DFT results

In1 Sb1(110) surface, d_slab = 7.0 Å; DFT-PBE; ionization potential 4.60 eV [experiment: ionisation energy = 4.77 eV (single crystal, (110) face, 300 K, p-type, 5e14 cm-3, photoelectric emission)]
HfZrO4 (space group P21), (100) surface, 5.0 Å film; DFT-PBEsol; electron affinity 3.86 eV
3R-MoS₂ (space group R3m), 2D form, 3L; LAK; hole mass (harmonic mean over directions) 0.814 m_e
orthorhombic Mg2 O8 Si1 Sn1 Zn2 (space group Imm2); PBEsol+D3(BJ) (remark: doubtful: it includes the strain energy of another functional's geometry); energy of mixing from Mg4SnSiO8 and Zn4SnSiO8 in the F-43m structure -4.360 meV/atom
trigonal Ca1 Ga1 Ge1 H1(112̄0) surface (space group P3m1), d_slab = 4.2 Å; PBE0@PBE; calculated band gap 1.68 eV
rhombohedral Bi2Se3 (space group R-3m), sheet, 2 layers; PBE+D3(BJ); ionization potential 5.55 eV
B11 TiAg (space group P4/nmm), (110) surface, 4.1 Å film; DFT (LDA); surface energy 1.88 J/m²
hexagonal N1 Ta1(101̄0) surface (space group P6₃/mmc), d_slab = 10.0 Å; DFT-PBE; calculated band gap 0.00 eV [experiment: bulk N1 Ta1 (ε, hexagonal, P-62m): band gap = 0 eV (a metal, no gap)]
tetragonal O4 Si1 Zr1 (space group I4₁/amd); DFT-PBEsol; volume 10.9 Å³ per atom [experiment: volume = 10.90 Å³/atom (diffraction)]
trigonal Pt1 Se1 Te1 (space group P3m1), Cl-on-Se substitution, 1 out of 9; PET-OMat-S (machine-learned potential) (remark: doubtful: it includes the strain energy of another functional's geometry); substitution energy -0.01 eV
trigonal ordered In₀.₅Ga₀.₅S (space group P3̄m1), 2D form, 1L; HSEsol (remark: doubtful); electron affinity 3.94 eV
monoclinic In1 O3 Y1 (space group Pm); revPBE (remark: doubtful: it includes the strain energy of another functional's geometry); energy of mixing from Y2O3 and In2O3 in the P21/m structure 17.09 meV/atom
monoclinic Br1 P1 Zn2 (space group P2); DFT-PBEsol; mean distance from P to its 4 nearest neighbours 2.325 Å
Ge1 O2, (001) slab, around 9 angstroms thick, outermost oxygen swapped out for sulfur; DFT-r2SCAN; electron affinity 5.35 eV
tetragonal ordered Mg₀.₅Zn₀.₅O (space group P4/mmm), Bi-on-Zn substitution, biaxial ε∥ = +3% on (001), doping level 1/8; MACE-MPA-0+D3(BJ) (machine-learned potential); substitution energy 3.47 eV
orthorhombic C3 Si2 Sn1 (space group Imm2); PET-MAD-S 1.6 (machine-learned potential) (remark: doubtful: it includes the strain energy of another functional's geometry); formation energy 0.55 eV per atom